When a sheet of Sb2STe2 (+2.4% biaxial strain in its plane) is calculated with DFT (PBE), the m_e* is 0.14 m_e. When TaMo3As4 (space group P-6m2) (-1% uniaxial strain along [0001]) is calculated with MS2, the DOS near E_F (about ±0.2 eV) is 0.382 states/eV per atom. When a sheet of In2Ga2SSe3 (+1.2% biaxial strain in its plane) is calculated with DFT (PBE), the strain energy per atom is 1.844 meV atom⁻¹ and the average in-plane stress (tensile positive) is 0.865 N/m. We ran r2SCAN meta-GGA on hafnium oxide (space group Pbcn) and found that its mean atomic volume is 12 Å³/atom. When HfO2 (P21/c) is measured, the volume is 11.53 Å³/atom (diffraction). When NbS2Cl2 (space group C2/m) (-2.4% uniaxial strain along [001]) is calculated with WC (remark: doubtful), the m_e* is 1.94 m_e. We ran HSEsol on SMoO6 (space group P4/mbm) and found that its computed energy gap is 0.8 eV. We ran HSE06@PBE on Cd5HgS3Se3 (space group Cm) (+3% biaxial strain in the (001) plane) and found that its computed min. direct gap is 1.238 eV. When Zr2V2C3N (space group R-3m) is calculated with PET-MAD-S 1.6 (machine-learned potential), the c11 is 264.6 GPa, the c12 is 320.3 GPa, the c13 is 138.5 GPa, the c33 is 434.3 GPa and the c44 is -565.2 GPa.